r2SCAN+D3 predicts that AlB2-type MnB2 has a longitudinal acoustic velocity (v_L) of 8.90 km/s, a transverse sound velocity of 5.62 km/s and a Debye temperature θ_D of 918 K. Experiment gives it a Debye temperature of 630 K (calorimetric, low-temperature heat capacity).

DFT-PBEsol predicts that m-GaTe has a longitudinal acoustic velocity (v_L) of 2.64 km/s, a transverse sound velocity of 1.57 km/s and a Debye temperature θ_D of 156 K. Experiment gives GaTe (C2/m) a Debye temperature of 158 K (monoclinic).

r2SCAN+rVV10 predicts that CuAl2-type NiZr2 has a longitudinal acoustic velocity (v_L) of 4.52 km/s, a transverse sound velocity of 1.59 km/s and a Debye temperature θ_D of 196 K. Experimentally, it has a longitudinal speed of sound of 4.3 km/s (tetragonal CuAl2-type, 300 K, ultrasonic sound velocity), a transverse speed of sound of 1.801 km/s (tetragonal CuAl2-type, 300 K, ultrasonic sound velocity) and a Debye temperature of 228 K (polycrystal, 295 K, from elastic constants, from measured room-temperature speeds of sound).

DFT (r2SCAN) predicts that chalcopyrite CdSnAs2 [I-42d] has a longitudinal acoustic velocity (v_L) of 4.00 km/s, a transverse sound velocity of 2.15 km/s and a Debye temperature θ_D of 232 K. Experiment gives it a transverse speed of sound of 2.06 km/s and a Debye temperature of 223 K (from elastic constants).

r2SCAN+rVV10 predicts that rock-salt YS [Fm-3m] has a longitudinal acoustic velocity (v_L) of 5.94 km/s, a transverse sound velocity of 3.21 km/s and a Debye temperature θ_D of 366 K. In the lab, it shows a longitudinal speed of sound of 5.79 km/s (from the elastic constants, on a single crystal), a transverse speed of sound of 3.181 km/s (single crystal, isotropic average of ultrasonic single-crystal elastic constants) and a Debye temperature of 387 K (NaCl structure, from elastic constants).

DFT (r2SCAN) predicts that rock-salt NaCl [Fm-3m] has a longitudinal acoustic velocity (v_L) of 4.89 km/s, a transverse sound velocity of 2.86 km/s and a Debye temperature θ_D of 336 K. Experiment gives it a longitudinal speed of sound of 4.51 km/s (halite), a transverse speed of sound of 2.58 km/s (298 K, isotropic medium value) and a Debye temperature of 321 K (0 K).

optB88-vdW gives Th3P4-type La3Se4 a longitudinal acoustic velocity (v_L) of 4.03 km/s, a transverse sound velocity of 2.07 km/s and a Debye temperature θ_D of 230 K. Measurements on it find a Debye temperature of 195 K (calorimetric).

RPBE gives wurtzite BeO a longitudinal acoustic velocity (v_L) of 11.7 km/s, a transverse sound velocity of 7.18 km/s and a Debye temperature θ_D of 1221 K. In the lab, it shows a longitudinal speed of sound of 11910 m/s (porosity 0.006), a transverse speed of sound of 7.411 km/s (wurtzite, 298 K, Hill average of single-crystal elastic constants, ultrasonic pulse) and a Debye temperature of 1200 K (calorimetric, from low-temperature specific heat).